First-principles data

MgZnSn2O6 (R3), (11-20) plane strained biaxially by +2% by GGA-PBE => energy relative to the unstrained cell 6.144 meV/atom, mean in-plane stress, positive in tension 4.239 GPa
Ti2GeSi3 (C222), under uniaxial strain of +0.75% in the [001] direction by GGA-PBEsol (remark: doubtful: the average over energy may be far from the value at the Fermi level itself, and can even change the other way) => density of states within about 0.4 eV of the Fermi level 0.363 states/eV per atom
Co9Pt2Pd (P4/mmm) by GGA-PBE => net moment 1.37 μB per atom
hexagonal LaCl3 (P63/m), -1.6% biaxial strain in the (0001) plane by GGA-PBE => volume 26.8 Å³ per atom
Mn3SnC (Pm-3m) by WC => net moment 0.59 μB per atom [experiment: saturation moment per atom 0.42 μB (perovskite, ferromagnetic, per Mn atom)]
ScSbSTe2, sheet by r²SCAN => calculated smallest direct gap 1.410 eV
PdNi9Al2 (P4/mmm), (001) plane strained biaxially by -3%, remaining dimensions unchanged by DFT-LDA (remark: doubtful) => net moment 0.17 μB per atom
MgNb2O6 (P-421m), under uniaxial strain of +2.25% in the [110] direction by MACE-MPA-0 (machine-learned potential) => energy relative to the unstrained cell 5.277 meV/atom, uniaxial stress, positive in tension 6.126 GPa
Cs2TiF6 (P-3m1), (0001) plane strained biaxially by -0.75% by GGA-PBEsol => strain normal to the (0001) plane 0.819 %
Sr2TaSnO6 (P4/mmm) by GGA-PBE => lattice constant a 4.134 Å, lattice constant c 8.358 Å, density 6.636 g/cm³, mean distance to the nearest neighbour 2.201 Å
In2NAs (P-4m2) by PET-OMAD-S (machine-learned potential) => shear modulus (Hill average) 36.07 GPa, Young's modulus (Hill average) 94.54 GPa, elastic constant C11 150.9 GPa, elastic constant C12 35.48 GPa, elastic constant C13 62.23 GPa, elastic constant C33 126.9 GPa
PbGePAs (R3m) by rev-vdW-DF2 => energy of formation 0.11 eV per atom
NbO2 (Pa-3) by r²SCAN => volume 10.8 Å³ per atom [experiment: NbO2 (I41/a): volume 11.68 Å³/atom (diffraction)]
montroydite (HgO), sheared by +2.25% between the [001] and [100] axes by r2SCAN+D3(BJ) (remark: doubtful) => mean electron mass 1.06 electron masses
GaAl2Sb2As (P3m1) by PBEsol+D3(BJ) => volume 26.5 Å³ per atom
MnFe3 (P4/mmm), (110) plane strained biaxially by +1% by DFT-LDA => net moment 1.80 μB per atom
NbGa3 (I4/mmm) by GGA-PBEsol => lattice constant a 3.773 Å, lattice constant c 8.677 Å, density 8.120 g/cm³, mean distance to the nearest neighbour 2.668 Å, shortest distance from Ga to its first shell of neighbours 2.668 Å, longest distance from Ga to its first shell of neighbours 2.875 Å [experiment: a = 3.79, c = 8.74 Å (diffraction)]
VOF3 (Pnc2), (100) plane strained biaxially by +1.5%, remaining dimensions unchanged by PBE+D3(BJ) => mean distance to the nearest neighbour 1.778 Å, shortest distance from F to its first shell of neighbours 1.722 Å, longest distance from F to its first shell of neighbours 1.915 Å
PtNi3Al4 (P4/mmm) by PET-OMat-S (machine-learned potential) => volume 12.7 Å³ per atom
CdI2-type PtSe2, (0001) plane strained biaxially by +1.5% by DFT-LDA => density of states within about 0.2 eV of the Fermi level 0.251 states/eV per atom, mean Fermi velocity 4.925 10⁵ m/s
LaCo2C2 (I4/mmm) by SevenNet-l3i5 (machine-learned potential) => shear modulus (Hill average) 46.61 GPa, Young's modulus (Hill average) 125.3 GPa, elastic constant C11 278.7 GPa, elastic constant C12 83.85 GPa, elastic constant C13 71.95 GPa, elastic constant C33 206.7 GPa
TaTi2VSi4 (Pmm2), at 12 GPa by PET-MAD-S 1.6 (machine-learned potential) => volume 13.3 Å³ per atom
CdBr2, two-dimensional (2D) nanosheet by DFT-LDA (remark: doubtful) => hole mass (harmonic mean over directions) 1.143 m_e
Pb8C5Ge3 (Pm), at 10 GPa by r²SCAN => density 10.54 g/cm³, mean distance to the nearest neighbour 2.162 Å, mean distance from the Pb site to its first shell of neighbours 2.333 Å
TiNbAl4 (P2) by PET-MAD-S 1.6 (machine-learned potential) => energy of formation -0.20 eV per atom
ZrSe3, two-dimensional (2D) nanosheet, both in-plane lattice constants changed by +1.6% by GGA-PBEsol => calculated smallest direct gap 0.674 eV
TaNbSe5 (Pmm2) by GGA-PBEsol => energy of formation -0.38 eV per atom
cubic perovskite LaCoO3, under 10 GPa by GGA-PBEsol (remark: doubtful) => net moment 0.29 μB per atom [experiment: LaCoO3 (phase not stated): saturation moment per atom 0.12 μB (10 K, tensile-strained epitaxial film on LSAT(110), magnetization curve)]
Sr2Pd4As2SbP (P4mm), (100) plane strained biaxially by +2.4% by r²SCAN => density of states within about 0.2 eV of the Fermi level 0.427 states/eV per atom, energy relative to the unstrained cell 10.84 meV/atom, mean in-plane stress, positive in tension 3.529 GPa
AlB3N4 (P3m1), (11-20) plane strained biaxially by +2%, remaining dimensions unchanged by GGA-PBEsol => calculated smallest direct gap 4.468 eV
GeSi2O6 (C222), +1% biaxial strain in the (001) plane by GGA-PBE => volume 15.0 Å³ per atom
SnCdO2 (Cmc21) by rev-vdW-DF2 => hole mass (harmonic mean over directions) 0.607 m_e